First-principles data

Experimentally, MgCr2O4 (Fd-3m) has a highest zone-centre phonon of 684 cm⁻¹ (single crystal, Raman). Calculations on cubic MgCr$_2$O$_4$ (space group Fd-3m) with DFT (r2SCAN) yield a phonon frequency with the largest IR intensity of 467 1/cm, a maximum IR mode intensity of 2999 km/mol per formula unit, a summed intensity of all IR-active modes per unit volume of 64.51 km/mol per Å³, a strongest IR peak intensity normalized to the sum of all IR intensities of 64 % and a highest zone-centre vibrational wavenumber excluding the longitudinal-optical (LO) shift of 683 1/cm.

Calculations on tetragonal NiSb$_2$O$_6$ (space group P4$_2$/mnm) with r2SCAN+U (remark: with a line 98% as strong at 476 cm⁻¹) yield a phonon frequency with the largest IR intensity of 658 1/cm.

Calculations on monoclinic BaMn$_2$O$_4$ (space group P2$_1$/m) with r2SCAN+U yield a phonon frequency with the largest IR intensity of 461 1/cm, a maximum IR mode intensity of 2028 km/mol per formula unit, a summed intensity of all IR-active modes per unit volume of 50.17 km/mol per Å³, a strongest IR peak intensity normalized to the sum of all IR intensities of 41 % and a highest zone-centre vibrational wavenumber excluding the longitudinal-optical (LO) shift of 635 1/cm.

Calculations on tetragonal CuNiMnO$_4$ (space group P4$_1$22) with r2SCAN+U yield a phonon frequency with the largest IR intensity of 516 1/cm, a maximum IR mode intensity of 1226 km/mol per formula unit, a summed intensity of all IR-active modes per unit volume of 77.58 km/mol per Å³, a strongest IR peak intensity normalized to the sum of all IR intensities of 22 % and a highest zone-centre vibrational wavenumber excluding the longitudinal-optical (LO) shift of 681 1/cm.